{"formula": "KGdSiS4", "sg": "P2_1/m", "xc": "r²SCAN+U ΔSCF, scaled to measurement", "estimated energy of the first Ce³⁺ 4f–5d absorption band [eV]": 2.94}
{"formula": "GdICl2", "sg": "P2_1/m", "xc": "PBEsol ΔSCF, scaled to measurement", "estimated energy of the first Ce³⁺ 4f–5d absorption band [eV]": 3.46}
{"formula": "Gd3CdAlS7", "sg": "P6_3", "xc": "r²SCAN+U ΔSCF, scaled to measurement", "estimated energy of the first Ce³⁺ 4f–5d absorption band [eV]": 2.88}
{"formula": "Ba2Si3O8", "sg": "P21", "xc": "PBEsol ΔSCF, scaled to measurement", "estimated energy of the first Ce³⁺ 4f–5d absorption band [eV]": 3.93}
{"formula": "Ba3SrSb2O9", "sg": "P6_3/m", "xc": "r²SCAN+U ΔSCF, scaled to measurement", "estimated energy of the first Ce³⁺ 4f–5d absorption band [eV]": 3.25}
{"formula": "BaSrHfZrO6", "sg": "F-43m", "xc": "r²SCAN+U ΔSCF, scaled to measurement", "estimated energy of the first Ce³⁺ 4f–5d absorption band [eV]": 4.07}